r2SCAN gives antiperovskite CSnY₃ a net moment of 0.0 μB/atom.
the study of doping limits (r2SCAN+rVV10, against HSE06's band edges) gives ordered Hg₀.₇₅Cd₀.₂₅Se (#31) a n-type doping limit below the conduction-band bottom of -0.87 eV.
r2SCAN predicts that a dilute B solute in TiMoN2 (Pmmn) has a heat of solution of B on N's site of 1.12 eV, a heat of solution of B on N's site at saturation of 2.79 eV and a change of volume by one atom of B on N's site of 2.4 Å³.
r2SCAN predicts that hexagonal DyMnO₃ (#185) has a volume of 12 Å³/atom. In the lab, it shows a volume of 12.64 Å³/atom (diffraction).
r2SCAN+rVV10 gives BC18O2F15 (P-1) a shear modulus of 4 GPa and a Young's modulus of 11 GPa.
r2SCAN gives a (101̄)-oriented surface of Hf₄N₅Zr₂ (#12) (slab: large) an adsorption energy of CO by r2SCAN of -3.95 eV.
r2SCAN predicts that a (0001)-oriented surface of AlCNbTi (#164) has a surface energy of 2.3 J/m2.
r2SCAN predicts that Mg₄O₉V₂ (#165) has a density of 3.83 g/cm³, an energy above competing phases of 70 meV/atom and a cohesive energy of 5.57 eV/atom.
a hybrid's calculation of manganese's light (HSE06 ΔSCF on r2SCAN+U's structure, scaled to measurement) gives KMg₄O₁₂P₃ (#58) an energy of Mn²⁺'s emission of 2.007 eV.
r2SCAN+D4 predicts that GeS (Cmcm) has a net moment of 0.0 μB/atom.
r2SCAN predicts that Al₁₅CuO₃₂Sn₈ (#1) has a density of 4.10 g/cm³, an energy above competing phases of 145 meV/atom and a cohesive energy of 5.67 eV/atom.
HSEsol gives As₁₆Ba₇S₃₂Zn (#1) a calculated band gap of 2.2 eV.